{"formula": "PbSnBr4", "case": "sheet", "xc": "HSE06@PBE", "calculated min. direct gap [eV]": 3.443}
{"formula": "CaCl2", "case": "freestanding sheet, +1.5% in-plane uniaxial strain perpendicular to the shortest lattice vector", "xc": "DFT (LDA)", "calculated min. direct gap [eV]": 5.823}
{"formula": "trigonal Cd6S2Se3Te", "sg": "P31m", "case": "ε_[0001] = -1.2%, uniaxial", "xc": "HSE06@PBE", "calculated min. direct gap [eV]": 1.670}
{"formula": "2H-WSe2", "sg": "P63/mmc", "case": "-1.2% biaxial strain in the (0001) plane", "xc": "HSE06@PBE", "calculated min. direct gap [eV]": 2.358, "measured": "unstrained WSe2 (P63/mmc): smallest direct gap = 1.69 eV (0 K, reflectance of the A exciton)"}